Computed values

| Crystal | Symmetry | Case | experiment | Method | Remark | Result |
|---|---|---|---|---|---|---|
| PbZn3SeTe3 | Amm2 | - | - | HSE06 hybrid DFT | - | computed minimum vertical band gap 1.897 eV |
| gamma-WO3 | - | (010) biaxial strain, ε = +1% | unstrained WO3 (P21/c): smallest direct gap 3.5 eV (direct optical gap, photoelectrochemical) | DD-RSH-CAM+SOC | - | computed minimum vertical band gap 3.254 eV |
| Sb2Se2Te | R-3m | - | - | DFT-LDA | - | computed minimum vertical band gap 0.425 eV |
| Ag2ZnSnSe2Te2 | C2 | - | - | HSE12 | - | computed minimum vertical band gap 0.810 eV |
| AgAlHBr3 | P1 | - | - | DD-r2SCANH | - | computed minimum vertical band gap 6.813 eV |
| wurtzstannite Cu2ZnSnS4 | - | at 12 GPa | - | HSE06 hybrid DFT | - | computed minimum vertical band gap 1.732 eV; median ħω of optical transitions 7.006 eV |
| USbAsO6 | - | two-dimensional (2D) nanosheet, in-plane εxx = εyy = +2% | - | HSE06 hybrid DFT | - | computed minimum vertical band gap 3.719 eV; total energy per atom referenced to zero strain 4.476 meV per atom; mean in-plane stress (σxx + σyy)/2 (negative in compression) 1.130 N/m |
| InAlS2 | I-42d | - | - | HSE06 hybrid DFT | - | computed minimum vertical band gap 2.432 eV |
| Ca4ZnTe5 | R-3m | - | - | DFT (PBEsol) | - | computed minimum vertical band gap 1.419 eV |
| C7H8N2O2 | Cc | - | optical gap 2.49 eV (powder, diffuse reflectance) | HSE06+D3 | - | computed minimum vertical band gap 2.762 eV; hole effective mass mh* harmonically averaged over directions 2.640 mₑ |
| Mo3WSe12 | Cm | - | - | DFT-LDA | doubtful: the gap is so narrow that the bands may be crossed or inverted | computed minimum vertical band gap 0.226 eV |
| ZnTe | P6_422 | (11-20) biaxial strain, ε = -3.6% | unstrained ZnTe (F-43m): band gap 2.3 eV (bulk), hole mass 0.65 m_e (298 K) | HSE06 hybrid DFT | - | computed minimum vertical band gap 1.179 eV; hole effective mass mh* harmonically averaged over directions 0.206 mₑ; total energy per atom referenced to zero strain 23.00 meV per atom; avg. in-plane stress (+ = tension) -3.926 GPa |
| Mg2SiGeO6 | P1 | -1.5% uniaxial strain along [001] | - | r2SCAN meta-GGA | - | computed minimum vertical band gap 1.118 eV |
| Cd6Zn2Se5Te3 | P3m1 | +0.75% shear deformation between [0001] and [1-100] | - | HSE06 hybrid DFT | - | computed minimum vertical band gap 0.920 eV; total energy per atom referenced to zero strain -0.404 meV per atom; stress in shear 0.108 GPa |
| MgZnS2 | P-4m2 | (001) biaxial strain, ε = +0.75% | - | GW (G0W0 from HSE06) | - | computed minimum vertical band gap 4.574 eV |
| Li2CaMgF6 | R3 | - | - | DD-RSH-CAM | - | computed minimum vertical band gap 14.14 eV |